Computed values

Mo3Te4 in R-3; DFT (PBEsol); volume 24.7 Å³ per atom; vs measured: volume = 24.94 Å³/atom (293 K, diffraction)
BaCa₂Cu₂In₂ in R-3m, No. 166; optPBE-vdW; volume 29.6 Å³ per atom
magnesium metagermanate (MgGeO₃) in R3, No. 146, biaxially strained by -2.4% in the (0001) plane; rigid-ion Morse (force field); volume 9.4 Å³ per atom; vs measured: unstrained MgGeO3 (C2/c): volume = 10.88 Å³/atom (293 K, diffraction)
BaCsI₃ in Cmcm, No. 63; MACE-MPA-0 (machine-learned potential); volume 55.0 Å³ per atom